AlSc2YN4 in P2/m, -3% uniaxial strain along [010] by PET-OMAD-S (machine-learned potential) => average volume per atom 11.2 Å3/atom
GeSi5N8 in Pm, +1.5% biaxial strain in the (001) plane by MACE-MPA-0 (machine-learned potential) => average volume per atom 11.1 Å3/atom
Zr2S3Se in P3m1 by SevenNet-l3i5+D3(BJ) (machine-learned potential) => average volume per atom 22.8 Å3/atom
zinc-blende titanium carbide by r²SCAN => average volume per atom 13.1 Å3/atom [measured: TiC (Fm-3m): volume 10.13 Å³/atom (diffraction)]